Computed values

NiInSn in F-43m by RPBE => density of states within about 0.2 eV of the Fermi level 0.420 states/eV per atom, mean Fermi velocity 8.428 10⁵ m/s
VPBr, sheet, +1% biaxial strain in its plane by PBE => density of states within about 0.2 eV of the Fermi level 0.868 states/eV per atom, largest spin moment on one atom 0.188 μB
A-type Y2O3 in P-3m1 by HSE06 => theoretical band gap 5.7 eV; vs experimental value: Y2O3 (Ia-3): band gap = 5.6 eV (approximate value)
ordered NaCl0.5I0.5 in R-3m by PBE => volume 29 Å³/atom
Ga3BAs4 in P-43m by PBEsol+D3 => Poisson's ratio (Hill average) 0.240, Vickers hardness (empirical estimate) 7.794 GPa, longitudinal speed of sound in a polycrystal 5.308 km/s, transverse speed of sound in a polycrystal 3.103 km/s, elastic Debye temperature 376.7 K
cubic barium metatitanate, under uniaxial strain of -2.4% in the [110] direction, other dimensions fixed by SevenNet-l3i5 (machine-learned potential) (remark: without LO-TO splitting) => highest zone-center phonon frequency 484 cm-1; vs experimental value: unstrained BaTiO3 (P4mm): highest zone-centre phonon = 515 cm⁻¹ (single crystal, Raman)
InGaP2 in P3m1, -1.2% biaxial strain in the (0001) plane by PBEsol (remark: doubtful) => mean electronic relative permittivity 10.79, long-wavelength refractive index (mean over directions) 3.284
NaCl-type molybdenum mononitride by PBEsol => density of states within about 0.2 eV of the Fermi level 0.817 states/eV per atom, mean Fermi velocity 6.193 10⁵ m/s, energy relative to the NiAs type structure 393.3 meV/atom
Sn2HfTiO6 in I4mm by PBEsol => density 7.083 g/cm³, mean distance to the nearest neighbour 2.009 Å, lattice constant a 5.580 Å, lattice constant c 8.429 Å, mean distance from the Sn site to its 8 nearest neighbours 2.629 Å
TlGaBi2 in P4/mmm by PET-OMat-S (machine-learned potential) => volume 30 Å³/atom
YGaN2 in P3m1 by LDA => lowest optical phonon at the zone centre (negative if imaginary) 119.2 cm⁻¹
ordered PdGe0.5Si0.5 in Pmn21, biaxially strained by -2% in the (100) plane by PET-OMat-S (machine-learned potential) => volume 16 Å³/atom
Rb2O6BrCl in Cm by WC => mean electron effective mass 0.83 m_e
BaHfAg2Sb4 in P4mm by PET-OMAD-S (machine-learned potential) => bulk modulus 60 GPa
Pd3Zn3SnGe in Pm by PBEsol => lattice constant a 4.722 Å, lattice constant b 4.469 Å, lattice constant c 5.790 Å, density 9.609 g/cm³, mean distance to the nearest neighbour 2.655 Å, β of the conventional cell 91.57 °
tungsten tetraboride in Immm by MACE-MPA-0 (machine-learned potential) (remark: without LO-TO splitting) => highest zone-center phonon frequency 819 cm-1
Ir2PtNi in Pmmm by r2SCAN => formation energy 0.1 eV/atom
ScZnAlO4 in R3m by PBEsol+U => volume 11 Å³/atom
InSc2AlN4 in P-4m2 by r2SCAN => bulk modulus 157 GPa
MgGeN2 in P3m1, +2.25% shear strain between [1-100] and [0001] by GW (G₀W₀@PBE) => theoretical band gap 1.3 eV; vs experimental value: MgGeN2 (Pna21): band gap = 4.28 eV (film, optical transmittance)
HfTiN in Cmmm, -1.2% uniaxial strain along [010] by PBEsol => volume 13 Å³/atom
ordered ZnTe0.75Se0.25 in P-43m by PBEsol => volume 27 Å³/atom
Na4Br3Cl in Pm-3m, at 2 GPa by PBEsol => lattice constant a 5.717 Å, density 3.263 g/cm³, mean distance to the nearest neighbour 2.858 Å, shortest distance from Na to its first shell of neighbours 2.858 Å, longest distance from Na to its first shell of neighbours 2.858 Å, change in volume -7.231 %
TiZn2 in I4/mmm by PBEsol => formation energy -0.2 eV/atom
GaAl2N3 in P3m1 by PBE => elastic constant C33 407.9 GPa, elastic constant C44 97.64 GPa
diopside (calcium magnesium disilicate), biaxially strained by +1% in the (001) plane by PET-OMat-S (machine-learned potential) => volume 12 Å³/atom; vs experimental value: unstrained CaMgSi2O6 (C2/c): volume = 10.98 Å³/atom (diffraction)
Cs2LiBiBr6 in P4/mmm by PBEsol => density 4.444 g/cm³, mean distance to the nearest neighbour 2.963 Å, lattice constant a 5.630 Å, lattice constant c 11.33 Å, mean distance from the Br site to its 2 nearest neighbours 2.821 Å
Zn7S5Se2 in R3m by Stillinger-Weber (force field) => bulk modulus 83 GPa
AuSbS2 in P3m1 by PBEsol => volume 25 Å³/atom
wurtzite mercury(II) telluride in P63mc by PBEsol => bulk modulus 43 GPa; vs experimental value: HgTe (F-43m): bulk modulus = 42.2 GPa (quoted from Landolt-Börnstein)
CoZnO2 in Cm, biaxially strained by -2.25% in the (001) plane, cell otherwise fixed by PBEsol => net magnetic moment 0.0 μB/atom
KLiTe in P4/nmm, -2% biaxial strain in the (001) plane by PBE => lowest optical phonon at the zone centre (negative if imaginary) 66.76 cm⁻¹